C16H6S6 (C2/c): theory against experiment

### Volume
| source | value | notes |
|---|---|---|
| PET-MAD-S 1.6+D3(BJ) (machine-learned potential) | 12.63 Å³/atom | calculated |
| r2SCAN+D4 | 12.64 Å³/atom | calculated |
| rVV10 | 12.55 Å³/atom | calculated |
| r2SCAN+D3(BJ)-ATM | 12.72 Å³/atom | calculated |
| r2SCAN+D3(BJ) | 12.55 Å³/atom | calculated |
| r2SCAN+rVV10 | 12.43 Å³/atom | calculated |
| HSE06+D3(BJ) | 12.54 Å³/atom | calculated |
| expt. | 12.73 Å³/atom | 160 K, diffraction |